Calculated properties

formula & symmetry & system & method & remark & result & experiment \\
\hline
Cd4ZnSSe4 & R3m & - & LC-ωPBE & - & calculated widest gap near the Fermi level 6.298 eV; calculated gap between filled and empty levels 6.298 eV & - \\
ZrLa2CaO6 & R3 & substitutional hafnium impurity at the lanthanum site (site 2 of 2), substituted fraction x = 1/6 & hybrid DFT (HSE06) & - & calculated widest gap near the Fermi level 4.302 eV; calculated gap between filled and empty levels 1.144 eV; net spin moment of the cell 1 μB; largest spin moment on one atom 0.369 μB & - \\
AgKC2 & P4/mmm & neutral antisite silver on the potassium sublattice, 32-atom host supercell & DFT (r2SCAN) & - & calculated widest gap near the Fermi level 1.927 eV; calculated gap between filled and empty levels 1.927 eV & - \\
baddeleyite titanium dioxide & - & substitutional germanium impurity at the oxygen site (3-fold site), 12.5% Ge-doped & LAK & - & calculated widest gap near the Fermi level 1.513 eV; calculated gap between filled and empty levels 0.252 eV & TiO2 (TiO2(B)): band gap = 3.0 eV (n-type) \\
MnMgSe2O8 & I-4m2 & neutral antisite magnesium on the selenium sublattice (site 2 of 2), 36-atom host supercell & DD-r²SCANH & doubtful & calculated widest gap near the Fermi level 3.038 eV & - \\
Ge3S2Se & P21/m & substitutional tellurium impurity at the sulfur site (site 2 of 2), substituted fraction x = 1/8 & hybrid DFT (HSE06) & - & calculated widest gap near the Fermi level 0.652 eV; calculated gap between filled and empty levels 0.652 eV & - \\
4H-zinc sulfide & P63mc & substitutional tin impurity at the sulfur site (site 1 of 2), substituted fraction x = 1/16 & B3PW91 & doubtful & calculated widest gap near the Fermi level 0.467 eV; net spin moment of the cell 0.500 μB; largest spin moment on one atom 0.157 μB & undoped ZnS (4H, P63mc): band gap = 3.85 eV \\
Hg2TeBr3 & P21/c & neutral antisite tellurium on the mercury sublattice (4-fold site), 24-atom host supercell & DD-RSH-CAM & - & calculated widest gap near the Fermi level 2.162 eV; calculated gap between filled and empty levels 2.162 eV & undoped Hg2TeBr3 (P21/c): band gap = 2.03 eV (optical absorption edge) \\
AgLaSrSe3 & Cmcm & neutral selenium monovacancy (5-fold site), 36-atom host supercell & DFT (PBEsol) & - & calculated widest gap near the Fermi level 0.597 eV; calculated gap between filled and empty levels 0.597 eV & - \\
germanium difluoride & P212121 & substitutional copper impurity at the germanium site, substituted fraction x = 1/8 & rVV10 & - & calculated widest gap near the Fermi level 3.199 eV; calculated gap between filled and empty levels 0.659 eV & - \\
VO3 & C2/m & - & HSE12s & doubtful: a hybrid seldom loses a moment, so this one has probably kept a false state from its start & calculated widest gap near the Fermi level 2.075 eV; calculated gap between filled and empty levels 2.075 eV; largest spin moment on one atom 0.002 μB & - \\
In2AlPSb2 & I-4m2 & - & DFT-LDA & - & calculated widest gap near the Fermi level 0.252 eV; calculated gap between filled and empty levels 0.252 eV & - \\
Ga2Ag2SSe3 & C2 & substitutional indium impurity at the gallium site, substituted fraction x = 1/8 & hybrid DFT (HSE06) & - & calculated widest gap near the Fermi level 1.595 eV; calculated gap between filled and empty levels 1.595 eV & - \\
stannite-type copper cadmium tin sulfide & - & - & hybrid DFT (HSE06) & doubtful & calculated widest gap near the Fermi level 1.112 eV & band gap = 1.45 eV \\
SnGeS3 & P21/c & - & hybrid DFT (HSE06) & - & calculated widest gap near the Fermi level 2.170 eV; calculated gap between filled and empty levels 2.170 eV & band gap = 2.23 eV \\
α-nickel molybdate & - & - & HSEsol & - & calculated widest gap near the Fermi level 4.090 eV; calculated gap between filled and empty levels 4.090 eV; largest spin moment on one atom 1.736 μB & band gap = 2.0 eV, ordered moment = 1.45 μB (for Ni, 1.5 K, neutron powder diffraction) \\
Zn8SSe7 & P3m1 & neutral zinc monovacancy (site 3 of 8), 48-atom host supercell & hybrid DFT (HSE06) & doubtful: the moment doesn't fit the electron count, so bands are partly filled on this k-mesh & calculated widest gap near the Fermi level 1.733 eV; calculated gap between filled and empty levels 0.000 eV; net spin moment of the cell 0.502 μB; largest spin moment on one atom 0.095 μB & - \\
chalcopyrite silver aluminum telluride & - & substitutional boron impurity at the aluminum site, substituted fraction x = 1/8 & GW (G0W0@r²SCAN) & - & calculated widest gap near the Fermi level 1.949 eV; calculated gap between filled and empty levels 1.949 eV & undoped AgAlTe2 (I-42d): band gap = 2.35 eV \\
GeSb2Se2Te2 & Cm & substitutional sulfur impurity at the tellurium site (next to 3 Ge and 3 Sb), substituted fraction x = 1/12 & r²SCAN50 & - & calculated widest gap near the Fermi level 1.545 eV; calculated gap between filled and empty levels 1.545 eV & - \\
CuBS2 & I-42d & C substituting for B, 1 in 10 & hybrid DFT (HSE06) & - & calculated widest gap near the Fermi level 1.421 eV; calculated gap between filled and empty levels 0.812 eV; net spin moment of the cell 1 μB; largest spin moment on one atom 0.164 μB & undoped CuBS2 (I-42d): band gap = 3.61 eV (powder, UV-Vis diffuse reflectance) \\
cubic double perovskite strontium aluminum niobate & - & substitutional gold impurity at the aluminum site, substituted fraction x = 1/4 & hybrid DFT (HSE06) & - & calculated widest gap near the Fermi level 1.616 eV; calculated gap between filled and empty levels 0.000 eV & - \\
Hf2Sn2S7Se & Pm & neutral S vacancy (site 6 of 7), 24-atom cell & HSE06+D3(BJ) & - & calculated widest gap near the Fermi level 0.793 eV; calculated gap between filled and empty levels 0.793 eV & - \\
In7P5As2 & P1 & neutral In vacancy (site 5 of 7), 28-atom cell & DFT (r2SCAN) & - & calculated widest gap near the Fermi level 0.703 eV; calculated gap between filled and empty levels 0.000 eV & - \\
Al6InSb7 & R3m & - & DFT (PBEsol) & - & calculated widest gap near the Fermi level 0.829 eV; calculated gap between filled and empty levels 0.829 eV & - \\